r2SCAN+D3(BJ) run on tetragonal GeTi2SiSb2 (P-4m2, no. 115) finished: DOS near E_F (about ±0.2 eV) = 0.420 states/eV per atom
HISS run on NbMo2Al9 (Fmmm) finished: volume per atom = 15 Å³ per atom
SevenNet-0 (machine-learned potential) run on orthorhombic NaLiMg2B2N4 (C222, no. 21) finished: highest phonon frequency at q = 0 for the cell used in the calculation = 1703 cm⁻¹, ΔH_mix relative to LiMgBN2 (I-4m2) and NaMgBN2 (I-4m2) = -4.469 meV per atom
r2SCAN+rVV10 run on CdI2-type silicon disulfide, +1% uniaxial strain parallel to [11-20] finished: volume per atom = 18 Å³ per atom [experimental value: unstrained SiS2 (I-42d): volume 21.34 Å³/atom (diffraction)]
DFT (LDA) run on tetragonal VB (vanadium monoboride) (I41/amd, no. 141) (remark: doubtful: it includes the strain energy of another functional's geometry) finished: E_f = -0.9 eV atom⁻¹ [experimental value: VB (Cmcm): formation enthalpy -138.49 kJ/mol, or -0.71768 eV/atom (298 K)]
DFT-r2SCAN run on tetragonal BeCdSn2As4 (I-4, no. 82) finished: hole effective mass m_h* harmonically averaged over directions = 0.095 m_0, shear modulus (VRH average) = 34.19 GPa, VRH Young's modulus = 86.53 GPa, stiffness matrix element C11 = 91.01 GPa, stiffness matrix element C12 = 46.27 GPa
DFT-r2SCAN run on stishovite (silicon dioxide), -1% uniaxial strain parallel to [100] finished: lowest zone-centre optic mode frequency (negative when imaginary) = 234.2 cm⁻¹, average κ_L at 300 K = 92.75 W/m-K, lattice contribution to the thermal conductivity normal to the c axis at 300 K = 74.07 W/m-K, κ_L along the c axis at 300 K = 130.1 W/m-K, Tr(κ_L)/3 at 300 K with zero isotopic mass variance = 95.03 W/m-K [experimental value: unstrained SiO2 (P42/mnm): thermal conductivity 80 W/(m K) (single crystal, 295 K, time-domain thermoreflectance)]
DFT (LDA) run on tetragonal Zn4SeTe3 (P-4m2, no. 115) finished: theoretical lowest direct band-gap energy E_dir = 1.126 eV
DFT (LDA) run on InAl3Sb4 (I-42m), +2% biaxial strain in the (100) plane finished: theoretical E_g = 0.5 eV
HSEsol run on rutile vanadium dioxide (P42/mnm, no. 136) finished: theoretical E_g = 0.0 eV [experimental value: VO2 (monoclinic M): band gap 0.7 eV (approximate, insulating low-temperature phase)]
DFT-PBEsol run on tetragonal In3GaSb4 (P-4m2, no. 115) (remark: without LO-TO splitting) finished: maximum zone-center phonon frequency (no LO-TO splitting) = 199 cm⁻¹
WC run on rhombohedral BaCa8P6 (R-3, no. 148) (remark: doubtful: it includes the strain energy of another functional's geometry) finished: E_f = -1.1 eV atom⁻¹
DFT-PBEsol run on tetragonal Cu2GaIn3 (P-4m2, no. 115) finished: electron-phonon resistivity at 300 K = 6 uOhm cm
SevenNet-0 (machine-learned potential) run on Hg3Zn2Se5 (R3m) finished: incompressibility = 46 GPa
DFT-PBEsol run on orthorhombic K4SiGeSb4 (I222, no. 23) finished: volume per atom = 36 Å³ per atom
DFT-r2SCAN run on monoclinic Sr2Mg2Pt2Si3Ge (C2, no. 5) finished: volume per atom = 20 Å³ per atom
DFT (LDA) run on hexagonal BaAg2Sn3 (P6/mmm, no. 191) finished: E_f = -0.3 eV atom⁻¹
PET-OMat-S+D3(BJ) (machine-learned potential) run on tetragonal Be2SnGeP4 (I-4, no. 82), -0.5% (001) biaxial strain (remark: without LO-TO splitting) finished: maximum zone-center phonon frequency (no LO-TO splitting) = 637 cm⁻¹
DFT-HSE06 run on moncheite (platinum ditelluride), shear strain of +1.5% between the [1-100] and [11-20] directions finished: DOS near E_F (about ±0.2 eV) = 0.311 states/eV per atom, avg. Fermi velocity v_F = 5.395 10⁵ m/s, strain energy = 1.000 meV per atom, stress in shear = 0.849 GPa
DFT-HSE06 run on trigonal Mg2HgZn3Se6 (P3m1, no. 156) finished: theoretical E_g = 1.4 eV
DFT-r2SCAN run on orthorhombic B3N2P (C222, no. 21), at 3 GPa finished: lattice parameter a = 3.949 Å, unit cell dimension b = 11.80 Å, c lattice constant = 3.948 Å, mass density = 3.301 g/cc, mean nearest-neighbour distance = 1.671 Å, shortest bond length from B to its first coordination sphere = 1.625 Å
MACE-MPA-0 (machine-learned potential) run on rhombohedral Ca2Pt3Si (R-3m, no. 166) finished: shear modulus (VRH average) = 54.26 GPa, VRH Young's modulus = 141.7 GPa, stiffness matrix element C11 = 208.9 GPa, stiffness matrix element C12 = 73.60 GPa, stiffness matrix element C13 = 73.95 GPa, stiffness matrix element C33 = 231.1 GPa
M06-SX run on tetragonal LaYV2O8 (I-4m2, no. 119) finished: volume per atom = 14 Å³ per atom
DFT-PBEsol run on FeHfF6 (R-3m) finished: E_f = -3.0 eV atom⁻¹